Simulation summary

When beta-MoB (uniaxial strain ε = -0.8% along [010]) is calculated with GGA-PBEsol, the volume is 10.1 Å3/atom. In experiments on unstrained MoB (I41/amd), the volume is 10.23 Å³/atom (diffraction).
We ran HSE03 on Fe₂Mn [C2/m, no. 12] (uniaxial strain ε = +3% along [010]) and found that its theoretical E_g is 0.00 eV.